DFT results

| crystal | functional | cell volume per atom [Å3/atom] | experiment |
|---|---|---|---|
| PMCA Cu2ZnSnS4 | DFT-r2SCAN | 19.8 | Cu2ZnSnS4 (I-4): volume = 20.02 Å³/atom (293 K, diffraction) |